Calculated properties

Calculations on Bi2 Sc3 Se1 (C2/m, monoclinic) with SevenNet-l3i5 (machine-learned potential) yield a V/N of 24.7 A^3/atom. With SCAN+rVV10, we obtain for rock-salt MgSe (Fm-3m) (-2.25% uniaxial strain along [111]) a V/N of 19.9 A^3/atom. Calculations on B2 C1 La1 Rh2 (I4/mmm, tetragonal) (using the LaRh2B2N cell parameters) with LDA yield a DOS within ~0.2 eV of E_F of 0.368 states/eV per atom. Calculations on Ga1 In5 P6 (P3m1, trigonal) with HSE06 yield a calculated E_g of 1.27 eV. With LDA, we obtain for HfSn3S7Se (R3m) a calculated direct gap E_g,dir of 0.497 eV. Calculations on Ba1 Te4 Tl2 (Cccm, orthorhombic) with r2SCAN (remark: without LO-TO splitting) yield a highest phonon wavenumber at q = 0 (without LO–TO splitting) of 154 cm-1. Calculations on Al2 Ge1 S1 (I-42d, tetragonal) with SevenNet-l3i5 (machine-learned potential) yield a lowest ω_opt(Γ) (< 0 if imaginary) of 87.24 cm-1. Calculations on galena (PbS) (under uniaxial strain of -0.5% in the [110] direction) with MACE-MPA-0 (machine-learned potential) (remark: without LO-TO splitting) yield a highest phonon wavenumber at q = 0 (without LO–TO splitting) of 34 cm-1. Measurements on unstrained PbS (Fm-3m) find a highest zone-centre phonon of 65.04 cm⁻¹ (300 K, zone-centre TO phonon). Calculations on Mg2HfTaN4 (P2/m) with PBEsol yield a V/N of 10.7 A^3/atom. With WC, we obtain for Ba1 O6 Ta2 (P4/mmm, tetragonal) a calculated direct gap E_g,dir of 2.520 eV. When Ba1 O6 Ta2 (tetragonal, P4/mbm) is measured, the band gap is 3.8 eV. With HSE06, we obtain for O1 Pb1 (Pnma, orthorhombic) (under an applied pressure of 2 GPa) a calculated direct gap E_g,dir of 2.576 eV. In the lab, O1 Pb1 (P4/nmm) at ambient pressure shows a smallest direct gap of 2.84 eV (300 K, optical absorption). Calculations on Ba1 F6 Sn1 (Fm-3m, cubic) (-0.8% isotropic strain within the (001) plane) with r2SCAN yield an ε(0) of 4.5. With rVV10, we obtain for Pb3 S2 Se1 (Immm, orthorhombic) (remark: doubtful) an electron effective mass of 0.14 m_0. Calculations on Fe3 Pt6 Sc2 Zr1 (C2/m, monoclinic) with r2SCAN yield a DOS within ~0.4 eV of E_F of 0.420 states/eV per atom, an electron spin polarization in an energy window around E_F of -68.71 %, a maximum phonon frequency at Γ (simulation cell) of 263.4 cm-1, a maximum local spin moment of 2.889 Bohr magnetons and an enthalpy of mixing ΔH_mix from the P4/mmm end members ScFePt2 and ZrFePt2 of -9.955 meV per atom. Calculations on Al3 As2 P1 (P3m1, trigonal) (under uniaxial strain of +1% in the [1-100] direction) with PET-OMAD-S (machine-learned potential) yield a V/N of 22.1 A^3/atom. Calculations on Be2 Cd1 Se4 Zn1 (Pm, monoclinic) with MACE-MPA-0 (machine-learned potential) yield a V/N of 21.7 A^3/atom. Calculations on Hf1 N3 Zr2 (Immm, orthorhombic) with PBEsol (remark: without LO-TO splitting) yield a highest phonon wavenumber at q = 0 (without LO–TO splitting) of 517 cm-1. With PET-OMat-S (machine-learned potential), we obtain for FeTaF6 (Fm-3m) a lowest ω_opt(Γ) (< 0 if imaginary) of 51.23 cm-1. Calculations on ScZnRhO4 (Imma) with MACE-MPA-0 (machine-learned potential) yield a V/N of 11.8 A^3/atom. Calculations on Ba1 Bi1 O6 Pt1 (P312, trigonal) (under uniaxial strain of -1% in the [11-20] direction) with r2SCAN yield a DOS within ~0.2 eV of E_F of 0.872 states/eV per atom, a strain energy of 0.448 meV per atom and a uniaxial stress (+ tensile, − compressive) of -0.853 GPa. Calculations on chalcopyrite AgAlS2 (under an applied pressure of 1 GPa) with MACE-MPA-0+D3(BJ) (machine-learned potential) yield a V/N of 20.6 A^3/atom. Experimentally, AgAlS2 (I-42d) at ambient pressure has a volume of 20.80 Å³/atom (diffraction). Calculations on Au1 La1 Pd2 (P4/mmm, tetragonal) with HSE06 yield a DOS within ~0.2 eV of E_F of 0.193 states/eV per atom, a Fermi-surface average of v_F of 7.142 10⁵ m/s, an isotropic shear modulus μ (Hill approximation) of 23.50 GPa, an isotropic Young's modulus in the Voigt–Reuss–Hill (VRH) scheme of 65.70 GPa, a single-crystal elastic constant C11 of 147.2 GPa and a single-crystal elastic constant C12 of 102.0 GPa. Calculations on Al2 N3 Sc1 (I-4m2, tetragonal) (under uniaxial strain of -1% in the [001] direction) with r2SCAN yield a strain energy of 0.545 meV per atom and a uniaxial stress (+ tensile, − compressive) of -1.388 GPa. With PBEsol, we obtain for Hf2 N1 Tl1 (P63/mmc, hexagonal) a V/N of 16.6 A^3/atom.